Calculations on InIr2Ti [#225] with DFT-PBEsol yield an enthalpy of formation of -0.46 eV/atom.
Calculations on AgFr2AsCl6 [#225] (+2.4% biaxial strain in (001), no Poisson relaxation) with r²SCAN+rVV10 yield a strain energy per atom of 7.062 meV atom⁻¹ and a mean biaxial stress (tension positive) of 1.533 GPa.
Calculations on SnCdAg2STe3 [#8] (under uniaxial strain of -1% in the [010] direction) with DFT (r2SCAN) yield an a of 8.781 Å, a cell length b of 8.880 Å, a lattice constant c of 7.725 Å, a D_calc of 5.730 g cm⁻³, an average nearest-neighbor distance of 2.616 Å and a shortest S–neighbor distance in the first coordination shell of 2.468 Å.
With hybrid DFT (HSE06), we obtain for Gd3GaO [Pm-3m] (-1.2% uniaxial strain along [001]) (remark: not the ground state) an average DOS within approximately ±0.2 eV of the Fermi level of 0.456 states/eV per atom, a spin polarisation of the electronic states near the Fermi level of 37.66 %, a maximum local spin moment of 7.169 Bohr magnetons, a strain energy per atom of 1.118 meV atom⁻¹ and a stress along the uniaxial loading direction (positive for tension) of -1.268 GPa.
Calculations on scheelite-type CaSeO4 with DFT-PBEsol yield an enthalpy of formation of -1.74 eV/atom. As measured, CaSeO4 (phase not stated) has a formation enthalpy of -1120 kJ/mol.
Calculations on MoW4C4 [#87] with DFT-PBEsol yield an enthalpy of formation of 0.06 eV/atom.
Calculations on CuAu-ordered InAgS2 with DFT-PBEsol (remark: without LO-TO splitting) yield a top zone-centre optical mode of 289 1/cm.
With r²SCAN+rVV10, we obtain for Ni3Rh2 [#71] (-0.5% biaxial strain parallel to (100)) an average DOS within approximately ±0.2 eV of the Fermi level of 0.967 states/eV per atom, a spin polarisation of the electronic states near the Fermi level of -62.54 % and a maximum local spin moment of 0.951 Bohr magnetons.
Calculations on CdPbSe2 [#166] with DFT (r2SCAN) yield a lattice thermal conductivity (κxx + κyy + κzz)/3 at 300 K of 1.127 W/(m K), a lattice thermal conductivity perpendicular to the c axis at 300 K of 1.060 W/(m K), a lattice contribution to the c-axis thermal conductivity at 300 K of 1.262 W/(m K) and a mean κ_lat of the monoisotopic crystal at T = 300 K of 1.130 W/(m K).
Calculations on CrB-type YSi [Cmcm] (-1.6% uniaxial strain along [100]) with DFT (LDA) yield a mean atomic volume of 20.5 Å³/atom.
With DFT (r2SCAN), we obtain for InCaN [#129] (with the lattice vectors of SrInN) an average nearest-neighbor distance of 2.178 Å and an avg. NN distance at the Ca site (5 neighbors) of 2.674 Å.
With DFT (r2SCAN), we obtain for Co3NiRu2Ta2 [#12] a D_calc of 12.98 g cm⁻³, an average nearest-neighbor distance of 2.619 Å, an a of 9.045 Å, a cell length b of 5.284 Å, a lattice constant c of 5.255 Å and a lattice angle β of the conventional cell of 125.5 °.
With DFT (r2SCAN), we obtain for BaCaZr2O6 [Imm2] (remark: without LO-TO splitting) a top zone-centre optical mode of 783 1/cm.
With DFT-PBEsol, we obtain for TaCu3S2Te2 [#35] (+3% [010] uniaxial strain, lateral dimensions fixed) a strain energy per atom of 4.376 meV atom⁻¹ and a stress along the uniaxial loading direction (positive for tension) of 2.033 GPa.
With MACE-MPA-0 (machine-learned potential), we obtain for Pd3Si2 [R-3m] a mean atomic volume of 14.9 Å³/atom.
With r²SCAN+D3(BJ), we obtain for Sn3Se4Te2 [#156] (P = 3 GPa) an a of 3.870 Å, a lattice constant c of 18.08 Å, a D_calc of 6.565 g cm⁻³, an average nearest-neighbor distance of 2.754 Å, a shortest Sn–neighbor distance in the first coordination shell of 2.712 Å and a longest Sn–neighbour distance in the first coordination sphere of 2.878 Å.
With DFT (r2SCAN), we obtain for Y2CoRu3P4 [C222] (remark: without LO-TO splitting) a top zone-centre optical mode of 420 1/cm.
With DFT-PBEsol, we obtain for TaTlK2Se4 [#121] (with the lattice vectors of Rb2TlTaSe4) a min. optical phonon freq. at Γ (imag. as negative) of 34.49 1/cm, an average electronic part of the relative permittivity of 5.200, an orientationally averaged refractive index in the long-wavelength limit of 2.280 and a birefringence (ne − no) of 0.420.
With MACE-MPA-0 (machine-learned potential), we obtain for Sc2MnOs2Sn [P-3m1] a C44 of 70.00 GPa, a Poisson's ratio νH in the Hill approximation of 0.271, an aggregate compressional wave velocity VP of 4.874 km/s, a polycrystalline transverse sound velocity of 2.732 km/s and a θD from the mean sound velocity of 353.9 K.
Calculations on Ni3AuSn2 [P6/mmm] (on the lattice of Ni3InSn2) with N12 yield an average DOS within approximately ±0.2 eV of the Fermi level of 0.563 states/eV per atom and a maximum local spin moment of 0.000 Bohr magnetons.
With DFT (r2SCAN), we obtain for ZrAg3F7 [#8] an enthalpy of formation of -2.49 eV/atom.
With rVV10, we obtain for PbZr2GeS6Se2 [#8] (+1% biaxial strain parallel to (100)) a mean atomic volume of 24.5 Å³/atom.
With DFT-PBEsol, we obtain for Eu2O2Se [#164] (under uniaxial strain of -2% in the [11-20] direction) a min. optical phonon freq. at Γ (imag. as negative) of 97.12 1/cm.
Calculations on ScBiSbInO6 [#146] (P = 2 GPa) with DFT (r2SCAN) yield an a of 5.824 Å, a lattice constant c of 14.60 Å, a D_calc of 6.812 g cm⁻³ and an average nearest-neighbor distance of 2.052 Å.
With RS-DDH, we obtain for TaCu3SeS2Te [#8] a theoretical band gap of 2.41 eV.
Calculations on iron pyrite (FeS2) with PET-MAD-S 1.6 (machine-learned potential) yield a mean atomic volume of 13.1 Å³/atom. As measured, FeS2 (Pa-3) has a volume of 13.25 Å³/atom (295 K, diffraction).
Calculations on famatinite-type Cu3SbSe4 with hybrid DFT (HSE06) yield an enthalpy of formation of -0.28 eV/atom. As measured, it has a formation enthalpy of -178.6 kJ/mol (powder, 298 K, EMF).
With DFT (LDA), we obtain for ZnSi [#11] (remark: doubtful) an avg. Fermi velocity vF of 7.734 10⁵ m/s.
With DFT-PBEsol, we obtain for NbRhNi2 [P4/mmm] a mean atomic volume of 12.7 Å³/atom.
With MACE-MPA-0 (machine-learned potential), we obtain for Al2CuIr [#225] a mean atomic volume of 13.4 Å³/atom.
With r²SCAN+rVV10, we obtain for B7AlN4P4 [#156] an average DOS within approximately ±0.4 eV of the Fermi level of 0.024 states/eV per atom.
Calculations on BaRuTe [P-6m2] with N12 yield a mean atomic volume of 27.9 Å³/atom.